K2MnSe2 (space group Ibam), Zn substituting for Mn, 1 in 6 / DFT-PBEsol (remark: not the ground state) / total spin moment per cell: 25 Bohr magnetons / maximum site-projected spin moment: 4.216 Bohr magnetons
Nb2C (niobium subcarbide) (space group P-3m1) / PET-OMat-S (machine-learned potential) / atomic volume: 14.3 Å³ per atom
InAl7P5As3 (space group Cm), neutral Al vacancy (site 7 of 7), 32-atom cell / DFT-HSE06 / total spin moment per cell: 1 Bohr magnetons
YScAuAg, (110)-cut slab, thickness ≈ 10 Å, Mg substituted for the outermost Ag / DFT-HSE06 / mean density of states in a window of roughly ±0.2 eV centred on E_F: 0.746 states/eV per atom
(10-11)-oriented Ti3Nb2Al2 surface (space group R-3m), 7.6 Å thick film / DFT-PBEsol / surface energy σ: 2.34 J/m2
Mg15Y (space group P-6m2) / DFT (LDA) / mean density of states in a window of roughly ±0.4 eV centred on E_F: 0.505 states/eV per atom
(100)-oriented CrB-type manganese monoboride surface, 7.3 Å thick film / DFT-HSE06 / calculated electronic band gap: 0.00 eV; vs observed: bulk MnB (Pnma): band gap = 0 eV (a metal, no gap)
HfZrVS6 (space group R3) / DFT-PBEsol (remark: doubtful: it includes the strain energy of another functional's geometry) / formation energy from the elements: -1.32 eV/atom
CaIrGaAl (space group R3m), neutral missing Ga atom, pure-element reservoirs, 52-atom supercell / PET-MAD-S 1.6 (machine-learned potential) / formation energy: 1.46 eV
ZrTi2Co3Cu6 (space group Fmmm) / DFT-PBEsol / K_0: 180 GPa
Ti2AlC MAX phase (space group P6_3/mmc), Mn-on-Al substitution, 12.5% Mn substitution / N12 / mean density of states in a window of roughly ±0.4 eV centred on E_F: 0.530 states/eV per atom / spin polarisation near the Fermi level: -2.09 % / total spin moment per cell: 3.308 Bohr magnetons / maximum site-projected spin moment: 3.270 Bohr magnetons
MoPt4 (space group C2/m), Ni-on-Pt substitution, 1 out of 24 / DFT-PBEsol / substitution energy E_sub: 0.16 eV
ZrPdAg (space group P4/nmm), Sc-on-Zr substitution, 1 out of 8 / DFT-r2SCAN / mean density of states in a window of roughly ±0.4 eV centred on E_F: 0.656 states/eV per atom
SnS2 (space group I41/amd), Ca substituting for Sn, 1 in 8 / PET-OMat-S (machine-learned potential) / substitution energy E_sub: -0.67 eV
(11-20)-oriented Sc2SbS surface (space group R3m), 9.3 Å thick film / DFT-HSE06 / calculated electronic band gap: 0.00 eV
(100)-oriented CoNiInSb surface (space group P2_1), 14.6 Å thick film / DFT-PBEsol / vacuum work function: 4.42 eV
W2Mo3S5Se5 (space group Cm), two-dimensional crystal, 2-layer-thick film / rVV10 (remark: doubtful) / EA: 4.39 eV
cotunnite-type SnCl2 (space group Pnma), Au substituting for Sn, 1 in 8 / DFT-PBEsol / calculated max. energy gap near E_F: 1.942 eV / calculated HOMO-LUMO energy gap ΔE_HL: 0.380 eV; vs observed: undoped SnCl2 (Pnma): band gap = 3.9 eV (300 K, diffuse reflectance)
H2Ti6O13 (space group C2/m), neutral missing O atom (site 6 of 7), pure-element reservoirs, 42-atom supercell / DFT-r2SCAN / formation energy: 5.62 eV
La2Mo2O7 (space group I4_1/amd) / PBEsol+DMFT / largest screened d-shell local moment in the paramagnetic phase: 1.729 Bohr magnetons / instantaneous d-shell moment (maximum over sites): 2.174 Bohr magnetons
BiTeSe4 (space group P2/m), sheet, 2 layers / rVV10 / vacuum work function: 5.83 eV
Fe2Ir (space group Cmcm), (010) surface, 13.2 Å film / DFT-PBEsol (remark: not the ground state; doubtful) / vacuum work function: 4.87 eV
(100)-oriented Au3Ag2In surface (space group Pmmn), 4.8 Å thick film / DFT-HSE06 / calculated electronic band gap: 0.00 eV
Pt5PdZn2 (space group Pbam), Cd-on-Zn substitution, 1 out of 8 / PET-MAD-S 1.6 (machine-learned potential) / substitution energy E_sub: 0.61 eV